| crystal | space group | system | lab value | functional | theoretical largest energy gap near the Fermi level [eV] | theoretical E_gap (HOMO-LUMO) [eV] |
|---|---|---|---|---|---|---|
| monoclinic gallium aluminum nitride (Ga2AlN3) | Pm | Mg-for-Al substitution (MgAl) (site 2 of 2), substituted fraction x = 1/8 | Ga2AlN3 (alloy, P63mc): band gap = 4.09 eV (film, photoluminescence peak) | r²SCAN+rVV10 | 2.803 | 0.000 |
| rhombohedral β-CuCNS | - | - | band gap = 3.6 eV (beta, hexagonal (rhombohedral), powder, UV-visible absorption) | LDA | 2.154 | 2.154 |